When orthorhombic NbWMo intermetallic (Cmme) (at 16 GPa) is calculated with DFT (r2SCAN), the DOS within ~0.2 eV of E$_{F}$ is 0.449 states/eV per atom and the enthalpy relative to the C2/m phase is 10.05 meV atom⁻¹. We ran optPBE-vdW on Mn4OsGa (C2/m) (remark: doubtful) and found that its DOS within ~0.2 eV of E$_{F}$ is 0.914 states/eV per atom, its spin polarisation near the Fermi level is 7.35 % and its largest single-site spin moment (m$_{max}$) is 2.288 Bohr magnetons. We ran HISS on monoclinic Cu$_{4}$LiAl intermetallic (C2/m) (-1% uniaxial strain along [001]) (remark: doubtful: it relaxed to a cell whose proportions differ from the given one's by over 8%) and found that its DOS within ~0.2 eV of E$_{F}$ is 0.226 states/eV per atom, its strain energy is 0.300 meV atom⁻¹ and its longitudinal stress in uniaxial tension (+) or compression (−) is -0.835 GPa. We ran DFT (PBEsol) on tetragonal lanthanum niobium oxide (LaNbO$_{4}$) (I4$_{1}$/amd) and found that its average volume per atom is 16.2 Å³ per atom. In experiments on LaNbO4 (C2/c), the volume is 13.85 Å³/atom (diffraction). We ran r2SCAN+rVV10 on triclinic C$_{4}$H$_{5}$PO$_{4}$S (P$\bar{1}$) and found that its average volume per atom is 11.7 Å³ per atom. We ran r2SCAN+rVV10 on monoclinic AgCrP$_{2}$S$_{6}$ (P2/c) (+2.4% uniaxial strain along [001]) (remark: not the ground state) and found that its largest single-site spin moment (m$_{max}$) is 3.048 Bohr magnetons, its strain energy is 3.427 meV atom⁻¹ and its longitudinal stress in uniaxial tension (+) or compression (−) is 2.323 GPa. We ran hybrid DFT (HSE06) on Cd5S3Te2 (Imm2) and found that its average volume per atom is 29.1 Å³ per atom. We ran rMS-RPBEl on triclinic copper vanadium oxide (CuV$_{2}$O$_{6}$) (P$\bar{1}$) and found that its largest single-site spin moment (m$_{max}$) is 0.646 Bohr magnetons. Measurements on CuV2O6 (P-1) find an ordered moment of 0.72 μB (for Cu, assuming one of two possible magnetic structures, extrapolated to 0 K, by neutron diffraction, on a powder).